AlN in F-43m
functional: RPBE
atomic volume: 10.8 Å³/atom
measured: AlN (P63mc): volume = 10.43 Å³/atom (diffraction)

magnesium cadmium zinc oxide (MgCdZnO₃) in Cm, +1% [001] uniaxial strain
functional: MACE-MPA-0+D3(BJ) (machine-learned potential)
atomic volume: 13.4 Å³/atom

BrNNi₂ in P3m1
functional: r2SCAN
density of electronic states g(E) within roughly 0.2 eV on either side of the Fermi level: 0.894 states/eV per atom

lead germanide (PbGe₃) in Cm
functional: PBE+SOC
remark: doubtful: it includes the strain energy of another functional's geometry
ΔHf: 0.17 eV per atom

CNVW in R3m
functional: PBE
basal-plane ρλ: 6.994 10⁻¹⁶ Ω m²
ρλ along the c-axis: 28.45 10⁻¹⁶ Ω m²

indium telluride (InTe) in P6₃/mmc
functional: PET-MAD-S 1.6+D3(BJ) (machine-learned potential)
atomic volume: 35.4 Å³/atom
measured: InTe (Fm-3m): volume = 29.22 Å³/atom (diffraction)

scandium indium gallium nitride (Sc₃InGa₂N₆) in C2
functional: r2SCAN
electron band mass: 0.56 m_e

GaAlSb2 in P-4m2
functional: PBEsol
ρ: 4.877 g/cm3
⟨dNN⟩: 2.657 Å
unit cell dimension a: 4.349 Å
c-axis length: 6.124 Å
Ga-site bond length averaged over the 4 nearest neighbours: 2.654 Å

GeSiSn in Imm2, +3% [100] uniaxial strain
functional: AM05
calculated bandgap: 0.00 eV

magnesium hafnium titanium oxide (Mg₂HfTiO₆) in P4/mmm
functional: r2SCAN
remark: doubtful: it includes the strain energy of another functional's geometry
ΔHf: -2.82 eV per atom

Cd₄Hg₄SeTe₇ in P3m1
functional: Stillinger-Weber (force field)
atomic volume: 33.0 Å³/atom

palladium oxide (PdO) in P4₂/mmc, lattice fixed to that of NiO
functional: PBEsol
⟨dNN⟩: 1.864 Å
Pd-site bond length averaged over the 4 nearest neighbours: 1.864 Å

Ta-W-Mo compound Ta₃WMo₂ in Amm2, -1.5% [010] uniaxial strain
functional: r2SCAN
atomic volume: 16.7 Å³/atom

cesium rubidium tin fluoride (CsRbSnF₆) in P-3m1, P-3m1 ordering, 100% unlike pairs
functional: SevenNet-l3i5+D3(BJ) (machine-learned potential)
Voigt–Reuss–Hill shear modulus: 11.49 GPa
modulus of elasticity (Hill average): 29.79 GPa
maximum phonon frequency at Γ (simulation cell): 534.2 cm⁻¹
relative energy vs. P3m1 ordering: -0.112 meV/atom

WPO5 in Pnma, +1% biaxial strain in the (001) plane, other dimensions held
functional: PBEsol
calculated bandgap: 0.00 eV

RhBi2 in P21/c, +3% biaxial strain in the (001) plane
functional: LAK
density of electronic states g(E) within roughly 0.4 eV on either side of the Fermi level: 0.329 states/eV per atom